DFT results

- Ge2VSbS5 in No. 156: rev-vdW-DF2 calculated bandgap energy 0.0 eV
- Ni2OSI2 in No. 25: LDA (VWN) calculated bandgap energy 0.0 eV
- ZrSnSe2Te2 in No. 187, at 3 GPa: PBE+D3(BJ) calculated bandgap energy 0.0 eV
- ZrPN3 in No. 38, in the TiPN3 lattice: GW (G0W0@PBEsol) calculated bandgap energy 2.0 eV
- ordered Cd0.5Zn0.5Se in No. 115: HSE06 hybrid DFT calculated bandgap energy 1.7 eV [observed: Cd0.5Zn0.5Se (alloy, F-43m): band gap 2.1 eV (experimental value quoted from Adachi's 2009 compilation)]
- CaF2 in Fm-3m, +2% biaxial strain in the (001) plane: GW (G0W0@PBE) calculated bandgap energy 10.2 eV [observed: unstrained CaF2 (Fm-3m): optical gap 11.11 eV (single crystal, synchrotron normal-incidence reflectance)]
- B3 MgTe: DFT (PBE) calculated bandgap energy 2.4 eV [observed: band gap 3.5 eV (quoted in the Experimental column of Table 1)]
- NbP in No. 216: DFT (PBE) calculated bandgap energy 0.0 eV [observed: NbP (non-centrosymmetric tetragonal, I41md): band gap 0 eV (metallic, no gap)]
- CaAl2HfO6 in No. 44, at 3 GPa: DFT (PBEsol) calculated bandgap energy 4.1 eV
- ordered ZnS0.5Se0.5 in No. 156, at 1 GPa: GLLB-SC calculated bandgap energy 2.8 eV
- AlB5N3As3 in No. 5, in the AlB5N3P3 lattice: PBE+D3(BJ) calculated bandgap energy 0.8 eV
- 4H-ZnS, biaxial ε∥ = +0.8%, (0001) plane: WC calculated bandgap energy 1.8 eV [observed: unstrained ZnS (4H, P63mc): band gap 3.85 eV]
- HfMoCAs in No. 156: r2SCAN meta-GGA calculated bandgap energy 0.0 eV
- trigonal Se in No. 152, [11-20] axis strained by +2%, remaining dimensions unchanged: PBE+D3(BJ) (remark: doubtful: it relaxed to a cell whose proportions differ from the given one's by over 8%) calculated bandgap energy 0.5 eV [observed: unstrained Se (hexagonal, P3121): band gap 1.74 eV (300 K, direct)]
- Fe2Co3Pt3 in P-4m2, +1.6% biaxial strain in the (001) plane, other dimensions held: DFT (PBE) calculated bandgap energy 0.0 eV
- SiO2 in No. 141, uniaxial strain ε = -2.4% along [100]: HSE06@PBE calculated bandgap energy 8.0 eV [observed: unstrained SiO2 (hexagonal, P3121): band gap 8.9 eV (direct)]